Simulation summary

Compound & Space group & System & expt. & Theory & Remark & Result \\
\hline
CaB2C2 (100) surface & I4/mcm, #140 & 5.3-Å-thick slab & - & HSE06 & - & calculated lowest direct bandgap 2.728 eV \\
Nb9Bi2S16 & Cm & middle pair & - & r2SCAN+D3(BJ) & - & N(E) within ~0.4 eV of E_F 0.498 states/eV per atom; pair interaction energy (negative = attractive) 0.132 eV \\
Zn3Al2Sn3N8 & P-4 & Ge substituting for Al (site 2 of 2), 1 in 4 & - & r²SCAN & - & lattice constant a 4.679 Å; unit-cell edge length c 9.343 Å; avg. dopant–NN distance (4 neighbors) 1.889 Å; relative change in mean atomic volume 0.895 % \\
FeOCl-type zirconium nitride chloride & - & isolated sheet, N = 2 layers & bulk ZrNCl (R-3m): smallest direct gap 3.4 eV (at an unstated temperature, by optical absorption) & HSE06+D3(BJ) & - & calculated lowest direct bandgap 2.925 eV; hole eff. mass (directional harmonic avg.) 0.461 m_0 \\
Ba2Ag2CoO2Se2 (100) surface & I4/mmm, #139 & 6.0-Å-thick slab & - & r²SCAN & - & work function 3.67 eV \\
WNi2 (10-10) surface & P6/mmm, #191 & 10.5-Å-thick slab & - & GGA-PBEsol & - & work function 4.94 eV \\
Ca3PdIn3Sn2 & P-62m & (10-10) surface, 13.1 Å film & - & r2SCAN+D3(BJ)-ATM & - & work function 3.46 eV \\
MgNi5 (010) surface & Cmmm, #65 & 10.7-Å-thick slab & - & r²SCAN & - & average nearest-neighbor distance ⟨d_NN⟩ 2.474 Å; vertical distance between the film's topmost and bottommost nuclei 8.976 Å; smallest interatomic separation 2.429 Å \\
ZnIn2Se3S & Cm & - & - & PET-OMat-S (machine-learned potential) & - & bulk modulus B_0 36 GPa \\
MoRuRhCo & Pm, #6 & neutral V_Mo center (site 2 of 2), 32-atom host supercell & - & HSE06 & - & N(E) within ~0.4 eV of E_F 0.511 states/eV per atom; spin polarisation of the electronic states near the Fermi level -2.06 %; total spin magnetic moment of the cell 12.86 μB; largest atomic spin magnetic moment 2.234 μB \\
C15 ZrMo2 & Fd-3m & Hf substituting for Zr, 1 in 8 & - & LDA & doubtful: it includes the strain energy of another functional's geometry & substitution energy E_sub -0.07 eV \\
TaAsTe (001) surface & Immm, #71 & 6.4-Å-thick slab & - & r2SCAN+SOC & - & work function 4.84 eV \\
ordered In0.5Ga0.5P0.75As0.25 & P3m1, #156 & - & - & WC & - & calculated highest occupied to lowest unoccupied eigenvalue gap 0.120 eV \\
Ti8Al & I4/mmm, #139 & - & - & HSE06 & - & N(E) within ~0.2 eV of E_F 0.677 states/eV per atom \\
HfTi2C & Cmmm & - & - & mBEEF & - & N(E) within ~0.2 eV of E_F 0.744 states/eV per atom; average v_F 3.031 10⁵ m/s \\
wolframite-type ScNbO4 & P2/c & Zn substituting for Nb, 1 in 4 & ScNbO4 (P2/c): optical gap 4.8 eV (from a fit with excitons, not a Tauc plot, at room temperature, by diffuse reflectance, on a powder) & M05-2X & doubtful & calculated largest spacing between adjacent energy levels near the Fermi level 3.301 eV \\
LaIrPtSi2 & P4/nmm & - & - & PET-OMAD-S (machine-learned potential) & - & bulk modulus B_0 155 GPa \\
Ta3Mo4 & R-3m & - & - & r2SCAN+SOC & doubtful: it includes the strain energy of another functional's geometry & ΔH_f -0.20 eV/atom \\
ZnCN2 & C2 & As substituting for N, 1 in 16 & - & PET-OMat-S (machine-learned potential) & - & substitution energy E_sub 2.32 eV \\
Cu3In & Immm, #71 & - & - & r²SCAN & - & cell volume per atom 13.8 Å^3/atom \\
Y2Pt6P (0001) surface & R-3m, #166 & 11.3-Å-thick slab & - & HSE03 & - & work function 4.68 eV \\
ordered AlP0.25As0.75 & I-42m, #121 & - & - & r²SCAN & - & lattice constant a 5.626 Å; unit-cell edge length c 11.26 Å \\
FeRh3Al2 & P4/mmm & (101) surface, 11.2 Å film & - & r²SCAN & - & N(E) within ~0.2 eV of E_F 0.305 states/eV per atom; spin polarisation of the electronic states near the Fermi level -30.73 %; largest atomic spin magnetic moment 3.493 μB \\
La6GaSn2 & P-62m, #189 & - & - & r²SCAN & - & ΔH_f -0.65 eV/atom \\